First-principles data

## ZrV$_6$P$_4$ in P-6m2
r2SCAN results
log-log slope of magnetic moment versus volume: 5.73
bulk modulus under hydrostatic loading: 180 GPa

## V$_7$Zn in R-3m
r2SCAN results
log-log slope of magnetic moment versus volume: 25.0
bulk modulus under hydrostatic loading: 130 GPa

## TaCoAu$_2$ in P4mm
r2SCAN results
log-log slope of magnetic moment versus volume: 0.58
bulk modulus under hydrostatic loading: 181 GPa

## BaScBi in I4/mmm
r²SCAN+rVV10 results
log-log slope of magnetic moment versus volume: 0.23
bulk modulus under hydrostatic loading: 37.9 GPa

## Y$_2$Ni$_{16}$Al in R3m
r2SCAN results
log-log slope of magnetic moment versus volume: 1.70
bulk modulus under hydrostatic loading: 172 GPa

## La8RuAg2C in P-1
r2SCAN results
log-log slope of magnetic moment versus volume: 0.38
bulk modulus under hydrostatic loading: 36.1 GPa

## HfNiRhPt in Pmmm
r2SCAN results
log-log slope of magnetic moment versus volume: 1.70
bulk modulus under hydrostatic loading: 226 GPa

## V$_6$MoFe$_5$ in Immm
r2SCAN results
log-log slope of magnetic moment versus volume: 2.97
bulk modulus under hydrostatic loading: 120 GPa

## Sc$_8$CuAg$_2$ in C2/m
r2SCAN results
log-log slope of magnetic moment versus volume: 0.77
bulk modulus under hydrostatic loading: 70.7 GPa

## BaRh2 in Fd-3m
r2SCAN results
log-log slope of magnetic moment versus volume: 1.95
bulk modulus under hydrostatic loading: 105 GPa

## Ti$_3$Ga in Pmmn
r2SCAN results
log-log slope of magnetic moment versus volume: 11.7
bulk modulus under hydrostatic loading: 120 GPa

## Fe3ZnSb12 in R-3
r2SCAN results
log-log slope of magnetic moment versus volume: 4.76
bulk modulus under hydrostatic loading: 52.0 GPa

## YFeCuSi$_2$ in I-4m2
r2SCAN results
log-log slope of magnetic moment versus volume: 1.28
bulk modulus under hydrostatic loading: 122 GPa

## trirutile copper(II) tantalate
r2SCAN results
log-log slope of magnetic moment versus volume: 0.06
bulk modulus under hydrostatic loading: 201 GPa

## Mg$_3$FeO$_6$ in R-3
r²SCAN+U results
log-log slope of magnetic moment versus volume: 0.27
bulk modulus under hydrostatic loading: 141 GPa

## SrIr2 in Fd-3m
r2SCAN results
log-log slope of magnetic moment versus volume: 2.99
bulk modulus under hydrostatic loading: 160 GPa
experiment: bulk modulus 148.7 GPa (cubic Laves phase C15 (MgCu2 type))

## CuAl2-type iron hemiboride
r2SCAN results
log-log slope of magnetic moment versus volume: 0.83
bulk modulus under hydrostatic loading: 230 GPa
experiment: bulk modulus 235 GPa (powder, X-ray diffraction in a diamond anvil cell)

## Ba$_2$SrRuO$_6$ in I4/m
r2SCAN results
log-log slope of magnetic moment versus volume: 0.05
bulk modulus under hydrostatic loading: 111 GPa

## Ti2CrRh9 in P4/mmm
r2SCAN results
log-log slope of magnetic moment versus volume: 2.15
bulk modulus under hydrostatic loading: 245 GPa

## MgTi$_3$Co$_4$ in R-3m
r2SCAN results
log-log slope of magnetic moment versus volume: 2.28
bulk modulus under hydrostatic loading: 144 GPa

## Mn$_2$Fe in I4/mmm
r2SCAN results
log-log slope of magnetic moment versus volume: 0.80
bulk modulus under hydrostatic loading: 98.8 GPa

## Hf$_3$Ti$_2$Zn$_3$ in Immm
r2SCAN results
log-log slope of magnetic moment versus volume: 1.38
bulk modulus under hydrostatic loading: 120 GPa

## Zr$_2$V$_4$Al$_3$N$_3$ in C2/c
r2SCAN results
log-log slope of magnetic moment versus volume: 9.38
bulk modulus under hydrostatic loading: 159 GPa

## Mn$_2$Ni$_5$Si in Pbam
r2SCAN results
log-log slope of magnetic moment versus volume: 0.42
bulk modulus under hydrostatic loading: 188 GPa

## Sc$_5$Mg$_4$Ag in P4/mmm
r2SCAN results
log-log slope of magnetic moment versus volume: 1.94
bulk modulus under hydrostatic loading: 56.1 GPa

## MnTi$_3$S$_6$ in P-31c
r2SCAN results
log-log slope of magnetic moment versus volume: 1.68
bulk modulus under hydrostatic loading: 54.5 GPa

## TiCrSi$_4$ in P2
r2SCAN results
log-log slope of magnetic moment versus volume: 8.49
bulk modulus under hydrostatic loading: 159 GPa

## Bi$_{14}$WO$_{24}$ in I4/m
r2SCAN results
log-log slope of magnetic moment versus volume: 0.87
bulk modulus under hydrostatic loading: 52.6 GPa

## ScHfFeRu in P4mm
r2SCAN results
log-log slope of magnetic moment versus volume: 2.16
bulk modulus under hydrostatic loading: 127 GPa

## Sc$_8$RhCu$_2$ in C2/m
r2SCAN results
log-log slope of magnetic moment versus volume: 0.97
bulk modulus under hydrostatic loading: 78.7 GPa

## MnGaGe in I4/mmm
r2SCAN results
log-log slope of magnetic moment versus volume: 1.30
bulk modulus under hydrostatic loading: 56.2 GPa

## Sr$_3$MnN$_4$ in P1
r2SCAN results
log-log slope of magnetic moment versus volume: 0.48
bulk modulus under hydrostatic loading: 70.7 GPa